Simulation summary

Formula & Space group & System & Functional & Remark & Result & experiment \\
\hline
ordered W$_{0.5}$Mo$_{0.5}$SSe & - & two-dimensional (2D) nanosheet & r2SCAN & - & electron affinity 3.77 eV & - \\
LiC & Immm & -1.5% biaxial strain in the (100) plane & GLLB-SC & - & hole mass (harmonic mean over directions) 2.085 m_e & - \\
W2CoPt & Pmm2 & at 4 GPa & r2SCAN & - & density of states within about 0.2 eV of the Fermi level 0.515 states/eV per atom; mean Fermi velocity 4.934 10⁵ m/s & - \\
Ga$_{2}$SeTe$_{2}$ & R-3m & - & r2SCAN+rVV10 & - & density of states within about 0.2 eV of the Fermi level 0.314 states/eV per atom & - \\
FeMnO$_{3}$ & R-3 & - & PBE & - & net magnetic moment 0.20 μB per atom & - \\
zinc-blende hafnium carbide & - & 12 GPa & PBEsol & - & volume 14.6 Å³ per atom & - \\
CoAl3 & P4/mmm & +0.8% biaxial strain in the (001) plane & r2SCAN & - & lowest optical phonon at the zone centre (negative if imaginary) 120.0 cm⁻¹ & - \\
K$_{2}$GaBO$_{4}$ & F-43m & 5 GPa & LDA & - & volume 13.0 Å³ per atom & - \\
MgSnO2 & P4mm & - & LDA & - & volume 16.8 Å³ per atom & - \\
SrAgSH & P4/nmm & - & HSE06@PBE & - & calculated smallest direct gap 2.358 eV & - \\
rutile SnO2 & P42/mnm & started as Pnnm & r2SCAN & - & elastic constant C44 99.51 GPa; energy relative to the rutile structure 0.000 meV/atom & C44 103.1 GPa (cassiterite (rutile structure), 298 K) \\
HfSnS$_{4}$ & Pc & - & HSE06 & - & calculated smallest direct gap 1.070 eV & - \\
GaAlO3 & R3m & -2% biaxial strain in the (0001) plane & TPSS & - & mean electron effective mass 0.34 electron masses & - \\
Ti$_{2}$Ta$_{2}$NbVC$_{6}$ & Amm2 & -3% [001] uniaxial strain & LDA & - & calculated band gap 0.00 eV & - \\
lithium orthogermanate (Li$_{4}$GeO$_{4}$) & P-1 & - & rigid-ion Morse (force field) & - & shear modulus (Hill average) 33.05 GPa; Young's modulus (Hill average) 85.56 GPa; Poisson's ratio (Hill average) 0.294; longitudinal speed of sound in a polycrystal 6.196 km/s; transverse speed of sound in a polycrystal 3.345 km/s; elastic Debye temperature 511.4 K & - \\
ordered SrHf$_{0.5}$Zr$_{0.5}$O$_{3}$ & Fm-3m & - & PBE & - & formation energy -3.33 eV per atom & - \\
AuCu$_{7}$O$_{4}$ & P2/m & - & PBEsol & - & formation energy -0.35 eV per atom & - \\
LiCu$_{3}$O$_{2}$ & Pn-3m & - & PBEsol & - & formation energy -0.38 eV per atom & - \\
KMgScN$_{2}$ & P-4m2 & +0.8% [001] uniaxial strain & GW (G0W0@PBE) & - & calculated band gap 2.57 eV & - \\
cubic PbHfO3 & Pm-3m & started as Pm-3m & PBE & - & volume 14.4 Å³ per atom & PbHfO3 (Pbam): volume 13.97 Å³/atom (diffraction) \\
HfSi$_{5}$N$_{8}$ & R-3m & - & mBJ & - & calculated smallest direct gap 3.147 eV & - \\
ordered TlAlS$_{0.5}$Se$_{1.5}$ & P3m1 & -2.4% [1-100] uniaxial strain & PET-OMat-S+D3(BJ) (machine-learned potential) & - & volume 25.8 Å³ per atom & - \\
K2AgVTe4 & Fddd & - & PBE & without LO-TO splitting & highest zone-center phonon frequency 291 cm⁻¹ & - \\
Hf$_{2}$Ti$_{3}$VN$_{6}$ & Cm & - & PBEsol & - & volume 10.0 Å³ per atom & - \\